Computed values

Co2FeSb [Fm-3m] | r²SCAN | energy of formation 0.06 eV/atom
CaCuN [P4/mmm, tetragonal] | r²SCAN | energy of formation -0.57 eV/atom
LaMn2PdO6 [Immm, orthorhombic] | r²SCAN | energy of formation -2.20 eV/atom
ordered CaBr0.5Cl1.5 [Pmn2_1, orthorhombic] | r²SCAN+rVV10 | energy of formation -2.65 eV/atom
Cs2SeCl6 [Fm-3m, cubic] | PBE | energy of formation -1.22 eV/atom
CeCo2As2 [I4/mmm, tetragonal] | r²SCAN | energy of formation -0.74 eV/atom
LBO (LiB3O5) | HSE06 | energy of formation -2.52 eV/atom; vs measured: formation enthalpy = -1113.7 kcal/mol for Li2B6O10, or -2.683 eV/atom (polycrystal, 298 K, solution calorimetry)
orthorhombic YMnO3 [Pnma, orthorhombic] | r²SCAN | energy of formation -3.03 eV/atom
La3IrSi [Pmc21] | PBE | energy of formation -0.61 eV/atom
CdCr2Te4 [Fd-3m] | r²SCAN | energy of formation -0.49 eV/atom
Rh3B [P6_322, hexagonal] | r²SCAN | energy of formation -0.10 eV/atom
stannite Cu2ZnGeSe4 | HSEsol | energy of formation -0.49 eV/atom
CoPd2 [Immm] | PBE | energy of formation 0.03 eV/atom
(N2)(S8)2(AsNS2Cl2)(S2Cl2) [P1, triclinic] | r²SCAN+D4 | energy of formation -0.05 eV/atom
DyRh2Si2 [I4/mmm, tetragonal] | PBE | energy of formation -1.12 eV/atom
AlP3O9 [I-42d, tetragonal] | r²SCAN+rVV10 | energy of formation -2.55 eV/atom
Na2S [Cmce] | r²SCAN | energy of formation -1.19 eV/atom; vs measured: Na2S (Fm-3m): formation enthalpy = -365 kJ/mol (298 K, thermochemical tables)
GdCI [C2/m, monoclinic] | r²SCAN+rVV10 | energy of formation -1.04 eV/atom
KInSn2 [C222_1, orthorhombic] | r²SCAN | energy of formation -0.27 eV/atom
Zn2InCrTe4 [P-3m1, trigonal] | r²SCAN+rVV10 | energy of formation -0.40 eV/atom
Sc3Ti3Al2Ge2 [P4mm] | PBE | energy of formation -0.58 eV/atom
Mn2TiO5 [Cmc2_1, orthorhombic] | r²SCAN+U | energy of formation -2.44 eV/atom
Cs4PdIBr [I2_12_12_1, orthorhombic] | r²SCAN+rVV10 | energy of formation -1.06 eV/atom
D022 VAl3 | PBE | energy of formation -0.28 eV/atom; vs measured: formation enthalpy = -111 kJ/mol (at 298 K, by calorimetry)
ScFeInAl4 [P4/mmm] | r²SCAN | energy of formation -0.34 eV/atom
AgF3 [C2/c, monoclinic], NSP calculation | r²SCAN | energy of formation -1.15 eV/atom
Chevrel-phase BaMo6S8 | PBE | energy of formation -0.93 eV/atom
AgMoF6 [P-1, triclinic] | r²SCAN+U | energy of formation -2.31 eV/atom
RbKMgF4 [R3m, rhombohedral] | PBE0 | energy of formation -3.06 eV/atom
NaBa2Cd2Bi4 [Cmce, orthorhombic] | r²SCAN+rVV10 | energy of formation -0.63 eV/atom
In4As2Se3 [P3m1, trigonal] | r²SCAN+rVV10 | energy of formation -0.51 eV/atom
ordered Hf1.5Zr1.5N4 [R3, rhombohedral] | r²SCAN+rVV10 | energy of formation -1.86 eV/atom